Ga2PSb (P-4m2); DFT-LDA; calculated minimum vertical band gap 0.262 eV
wurtzite GaSb; PBE0; calculated band gap 0.98 eV [expt.: GaSb (P63mc): band gap 0.84 eV (nanostructure, monochromated valence EELS onset)]
Pb2ZrTiO6 (P4/mmm); DFT (PBEsol); cell volume per atom 13.2 Å3/atom
BaMnSb2 (I4/mmm), -1.2% biaxial strain in the (100) plane; DFT (PBEsol); c 23.71 Å; volumetric mass density 6.390 g/cm3; ⟨dNN⟩ 2.980 Å; shortest Mn–neighbor distance in the first coordination shell 2.671 Å; maximum distance from Mn to its first-shell neighbors 2.683 Å; (100) out-of-plane strain 0.886 % [expt.: unstrained BaMnSb2 (I4/mmm): a = 4.53, c = 24.34 Å (diffraction)]
HfTa (Cmmm), +4.5% shear strain between [001] and [010]; LDA (VWN); average DOS within approximately ±0.2 eV of the Fermi level 1.705 states/eV per atom; average electron speed at the Fermi level 4.056 10⁵ m/s
ZnB4Pb (Pmmm); DFT (PBE); average DOS within approximately ±0.2 eV of the Fermi level 0.244 states/eV per atom
Cd4HgTe5 (I-4); r2SCAN+rVV10; cell volume per atom 34.6 Å3/atom
body-centered cubic Mo; LAK; average DOS within approximately ±0.2 eV of the Fermi level 0.534 states/eV per atom; average electron speed at the Fermi level 8.159 10⁵ m/s; GH 113.5 GPa; VRH Young's modulus 294.4 GPa; elastic constant C11 445.3 GPa; elastic constant C12 140.6 GPa [expt.: shear modulus 125 GPa (bcc, polycrystal), Young's modulus 320 GPa (bcc), C11 465 GPa (body-centered cubic, quoted earlier experiment), C12 176 GPa (single crystal, 293 K, ultrasonic)]
SbI3 (R-3), on the lattice of AsI3; rev-vdW-DF2; electron band mass 0.38 m₀
Sc4InN5 (R-3m), +2% biaxial strain in the (0001) plane; WC; electron band mass 0.38 m₀
anhydrite (CaSO4) (Cmcm), -4.5% biaxial strain in the (010) plane; DFT (PBEsol); static εr 7.1 [expt.: unstrained CaSO4 (anhydrite, Cmcm): static permittivity 6.35 (at GHz frequency)]
HfSSe, 2D form; DFT (PBE); ionization energy 5.81 eV
CsSnClI2 (Pmmm), -1% uniaxial strain along [010]; HSE06 hybrid DFT; calculated band gap 2.34 eV
InLiO (P4/mmm); WC; cell volume per atom 13.5 Å3/atom
Al2TaNbO8 (Cm), +1.5% biaxial strain in the (001) plane; WC (remark: doubtful); directionally averaged hole effective mass (harmonic mean) 3.089 m₀
CoPt (Pm-3m); r2SCAN meta-GGA; E_f -0.05 eV/atom [expt.: CoPt (P4/mmm): formation enthalpy -26.8 kJ/mol, or -0.139 eV/atom (ordered)]